DFT results

rigid-ion Morse (force field) run on Sr₄Zr₃O₁₀ (I4/mmm, #139), +2% uniaxial strain along [100] finished: ΔE vs. the undeformed cell = 5.718 meV atom⁻¹, longitudinal stress in uniaxial tension (+) or compression (−) = 5.891 GPa
WC run on spinel CdAl₂O₄ (Fd3̄m, #227), at 4 GPa finished: arithmetic mean of the Voigt and Reuss shear moduli = 64.72 GPa, Hill Young's modulus EH = 175.2 GPa, elastic modulus C11 = 244.9 GPa, elastic modulus C12 = 177.7 GPa, elastic modulus C44 = 100.1 GPa
AM05 run on Ti₃MnFe₂ (P4/mmm, #123) (remark: doubtful: it includes the strain energy of another functional's geometry) finished: ΔEf = -0.42 eV per atom
DFT-r2SCAN run on Eu₃Mg₄Y (P4/mmm, #123) finished: density of states N(E) averaged over approximately EF ± 0.2 eV = 1.167 states/eV per atom, spin polarization near the Fermi level = 40.78 %, arithmetic mean of the Voigt and Reuss shear moduli = 15.83 GPa, Hill Young's modulus EH = 39.63 GPa, elastic modulus C11 = 34.21 GPa, elastic modulus C12 = 23.79 GPa
DFT-PBEsol run on CePtSi (P63/mmc) finished: ΔEf = -1.08 eV per atom
DFT-HSE06 run on NbCoSi (R3̄m, #166) (remark: without LO-TO splitting) finished: highest optical phonon frequency at Γ = 368 cm-1
WC run on ZrSiO₄ (Cmmm, #65) finished: directionally averaged hole effective mass (harmonic mean) = 1.696 mₑ
TASK run on MgTaRuCu (P4₂22, #93) finished: density of states N(E) averaged over approximately EF ± 0.4 eV = 0.527 states/eV per atom
DFT-r2SCAN run on Y₆WO₁₂ (R3̄, #148), +2% uniaxial strain along [0001] finished: average volume per atom = 13.7 Å³ per atom; vs lab value: unstrained Y6WO12 (R-3): volume = 13.48 Å³/atom (diffraction)
HSE06@PBE run on ZnCdSn₂O₆ (R3, #146) finished: calculated smallest valence-to-conduction band gap at the same k-point = 2.677 eV
DFT-HSE06 run on Sc6AsP4Bi (C2/m) (remark: doubtful: it includes the strain energy of another functional's geometry) finished: ΔEf = -1.49 eV per atom
r2SCAN+D3(BJ) run on ordered AlSe₀.₅S₀.₅ (P2₁/m, #11), on the lattice of Ga2SeS (remark: doubtful) finished: Poisson's ratio from the Hill-averaged bulk and shear moduli = 0.254
DFT-HSE06 run on ordered Ta₀.₂₅Nb₀.₇₅B (Pm3̄m, #221), -0.8% uniaxial strain along [110] finished: average volume per atom = 12.0 Å³ per atom
TM run on TaW₃S₇Te (P3m1, #156) (remark: doubtful: it includes the strain energy of another functional's geometry) finished: ΔEf = -0.85 eV per atom
DFT-HSE06 run on Sr₂CaBi₂ (Cmc2₁, #36) finished: electron band mass = 0.28 mₑ
MGGAC run on MgZnSSe (P6₃mc, #186) finished: calculated smallest valence-to-conduction band gap at the same k-point = 3.334 eV
DFT-r2SCAN run on Fe5Al6 (Immm) (remark: doubtful: it includes the strain energy of another functional's geometry) finished: ΔEf = -0.17 eV per atom
TM run on CrAs₂ (Pnnm, #58), spins parallel finished: magnetization M = 0.67 μ_B/atom
PET-MAD-S 1.6 (machine-learned potential) run on alpha-MoB₂, -1.5% biaxial strain in the (11-20) plane finished: average volume per atom = 8.6 Å³ per atom; vs lab value: unstrained MoB2 (P6/mmm): volume = 8.27 Å³/atom (diffraction)
r2SCAN+rVV10 run on CoSbS₃ (C2/m, #12) finished: ρ = 4.614 g/cm^3, average nearest-neighbor distance = 2.315 Å, lattice constant a = 6.145 Å, unit-cell edge length b = 10.57 Å, length of lattice vector c = 6.428 Å, cell angle beta (conventional cell) = 107.3 deg
DFT-HSE06 run on ScZr₂Au₃Al₃ (Amm2, #38), on the lattice of ScZr2Cu3Al3 finished: calculated electronic band gap = 0.00 eV
rev-vdW-DF2 run on PdSe6Br2 (P-1) (remark: doubtful) finished: lattice constant a = 4.326 Å; vs lab value: a = 4.395, b = 7.605, c = 7.992 Å (X-ray diffraction, on the paper's own axes)
HSE06+D3(BJ) run on C₂₀H₁₈F₂N₂O₄ (P1̄, #2), at 1 GPa (remark: doubtful: the cell isn't fully relaxed; without LO-TO splitting) finished: highest optical phonon frequency at Γ = 3292 cm-1
MACE-MPA-0 (machine-learned potential) run on Pt₄Cu₃AgPb₈ (P3̄m1, #164) (remark: without LO-TO splitting) finished: highest optical phonon frequency at Γ = 190 cm-1
DFT-r2SCAN run on In₂B₃AsSb₄ (R3m, #160) finished: density of states N(E) averaged over approximately EF ± 0.2 eV = 0.143 states/eV per atom
DFT-PBEsol run on ScAlN2 (C2/m) finished: lowest ω_opt(Γ) (< 0 if imaginary) = 212.7 cm-1, one-third of the trace of the high-frequency dielectric tensor = 8.160, static refractive index n(0) averaged over directions = 2.857
DFT-HSE06 run on Rb3ErV2O8 (P-3m1), +2.4% biaxial strain in the (11-20) plane, other dimensions held (remark: not the ground state) finished: calculated electronic band gap = 4.95 eV
MS1 run on Cr₃Cu (P6₃/mmc, #194) finished: density of states N(E) averaged over approximately EF ± 0.2 eV = 0.816 states/eV per atom
DFT-PBEsol run on MnPtAu₂ (P4/mmm, #123) (remark: not the ground state) finished: average volume per atom = 15.8 Å³ per atom
HSE06+D3 run on C₄H₅N₃O₅ (P1̄, #2), +0.75% biaxial strain in the (001) plane finished: average volume per atom = 9.7 Å³ per atom; vs lab value: unstrained C4H5N3O5 (P-1): volume = 9.84 Å³/atom (170 K, diffraction)
DFT (LDA) run on C14 TaCo2 (P63/mmc) finished: density of states N(E) averaged over approximately EF ± 0.4 eV = 1.428 states/eV per atom
DFT-PBEsol run on Pb₄GeSe₄Te (R3m, #160) (remark: doubtful: the gap is so narrow that the bands may be inverted) finished: electron band mass = 0.12 mₑ